Computed values

| formula | symmetry | case | measured | functional | remark | result |
|---|---|---|---|---|---|---|
| double perovskite Sr2CaTeO6 | - | nitrogen-for-oxygen substitution (N(O)) (site 3 of 3), 4.17% N | undoped Sr2CaTeO6 (monoclinic double perovskite, P21/c): band gap 3.75 eV (ceramic, UV-vis diffuse reflectance) | HSE06@PBE | doubtful | calculated widest band gap in the vicinity of the Fermi level 2.315 eV |
| CoAg(11-20) | R-3m, rhombohedral | 6.8 Å film | - | DFT (PBE) | - | surface energy σ 1.05 J m-2 |
| CdZnTe2(11-20) | P3m1, trigonal | 9.0 Å film | - | DFT (PBE) | - | E_vac − E_CBM 3.67 eV |
| SnGeSiN4(010) | P2_1/m, monoclinic | 4.7 Å film | - | HSE03 | - | calculated energy band gap 0.76 eV |
| Hf6ZrTiN8 | Cm, monoclinic | - | - | optB88-vdW | doubtful: it includes the strain energy of another functional's geometry | mixing energy relative to Hf3ZrN4 and Hf3TiN4 in the Imm2 structure 2.898 meV per atom |
| Ga4P2AsSb(11-20) | R3m, rhombohedral | 10.2 Å film | - | DFT (PBE) | - | surface energy σ 0.50 J m-2 |
| BeFeCoSi | F-43m | (110) surface, 9.4 Å film | - | DFT-LDA | doubtful | density of states within about 0.2 eV of the Fermi energy 0.798 states/eV per atom |
| Cd3TeSSe | Cm, monoclinic | - | - | PBE+D3(BJ) | - | volume per atom 29.7 Å³/atom |
| Cu4OSe(110) | P-43m, cubic | 9.9 Å film | - | r2SCAN+rVV10 | - | valence band maximum below the vacuum level 5.15 eV |
| MoN (molybdenum mononitride) | I4/mmm, tetragonal | (110)-oriented surface, 8.0 Å film | - | DFT (PBE) | - | surface energy σ 1.62 J m-2 |
| ZnSe | P4/nmm | sheet, 2 layers | bulk ZnSe (cubic, F-43m): band gap 2.6 eV | PBE+D3(BJ) | - | calculated Eg (direct) 1.978 eV |
| MgZnSc3AlO8 | R3m, rhombohedral | - | - | rigid-ion Morse (force field) | - | bulk elastic modulus 174 GPa |
| Mg4Ge2SnSiN8 | P1, triclinic | - | - | DFT (PBEsol) | - | mixing energy relative to Mg2GeSiN4 and Mg2GeSnN4 in the Pc structure -0.566 meV per atom |
| trigonal tellurium(10-11) | P3_121, trigonal | 9.5 Å film | Te (P3121): ionisation energy 4.9 eV (photoemission threshold) | DFT (PBE) | - | valence band maximum below the vacuum level 4.48 eV |
| W2SSe3 | C2/m, monoclinic | freestanding sheet, 2 layers | - | PBE+D3(BJ) | - | cleavage energy Ecl 0.58 J m-2 |
| wolframite-type ScTaO4 | P2/c | (001) surface, 10.2 Å film | - | DFT (PBEsol) | - | valence band maximum below the vacuum level 6.74 eV |
| Bi3V3N8 | Pm | Hf substituting for V (site 3 of 3), 1 in 6 | - | DFT (PBE) | doubtful | substitution energy E_sub -0.44 eV |
| CsKNaAlH6 | F-43m, cubic | - | - | PBEsol+D3(BJ) | - | reciprocal of the direction-averaged inverse hole effective mass 0.946 m_e; Hill-averaged shear modulus GH 24.35 GPa; isotropic Young's modulus in the Voigt–Reuss–Hill (VRH) scheme 58.00 GPa; ω_max(Γ) of the simulation cell 1519 cm⁻¹; mixing energy relative to Cs2NaAlH6 and K2NaAlH6 in the Fm-3m structure 9.922 meV per atom; Poisson's ratio from the Hill-averaged bulk and shear moduli 0.191 |
| HfZrTi2O8 | Pm, monoclinic | - | - | r2SCAN meta-GGA | - | unit cell dimension a 6.198 Å; b lattice parameter 3.862 Å; unit-cell edge length c 9.342 Å |
| MnFe2CoNi2 | P2/m, monoclinic | - | - | PET-OMat-S (machine-learned potential) | without LO-TO splitting | ω_max(Γ) 282 cm⁻¹ |
| Ti4CrFe2Ni | R3m | - | - | r2SCAN+rVV10 | - | density of states within about 0.2 eV of the Fermi energy 0.547 states/eV per atom |
| YSc3In2N6 | Pmmm, orthorhombic | - | - | MACE-MPA-0 (machine-learned potential) | - | formation energy per atom -1.12 eV per atom |
| SrCaAsI | Pmm2, orthorhombic | silver-for-calcium substitution (Ag(Ca)), under +1% of biaxial strain in the (001) plane (on the ordered crystal's own axes), 12.5% Ag | - | DFT (PBEsol) | doubtful: the moment doesn't fit the electron count, so bands are partly filled on this k-mesh | calculated widest band gap in the vicinity of the Fermi level 0.640 eV; calculated HOMO-LUMO gap 0.000 eV |
| In4PAs3 | R3m, rhombohedral | neutral vacancy on the phosphorus sublattice (V(P)), 32-atom cell, from the pure elements | - | PET-OMat-S (machine-learned potential) | - | formation energy E_f 2.07 eV |
| RuB2 | Pmmn | (100) surface, 10.0 Å film | bulk RuB2 (Pmmn): band gap 0 eV (a metal, no gap) | r2SCAN meta-GGA | - | calculated energy band gap 0.00 eV |
| rocksalt zirconium nitride(110) | - | 8.1 Å film | - | AM05 | - | density of states within about 0.2 eV of the Fermi energy 0.475 states/eV per atom |
| PtPdGeSi | Pmc21 | - | - | SevenNet-l3i5 (machine-learned potential) | without LO-TO splitting | ω_max(Γ) 353 cm⁻¹ |
| Bi3SbTe6 | - | neutral Te vacancy (site 1 of 6) in a sheet, 20-atom cell | - | PBEsol+D3 | - | E_vac − E_CBM 4.45 eV |
| Ta2NbN3 | P-62m, hexagonal | - | - | DFT (PBE) | - | density of states within about 0.2 eV of the Fermi energy 0.122 states/eV per atom |
| IrNi2Au | Pmmm, orthorhombic | - | - | PET-OMat-S (machine-learned potential) | - | lowest optical phonon frequency at Γ (imaginary shown as negative) 86.84 cm⁻¹ |
| anatase hafnia(100) | - | 6.0 Å film | - | MACE-MPA-0 (machine-learned potential) | - | surface energy σ 1.02 J m-2 |
| SnPt4Se10 | C2/m, monoclinic | freestanding sheet, 2 layers | - | PBE+D3(BJ) | - | calculated Eg (direct) 0.535 eV |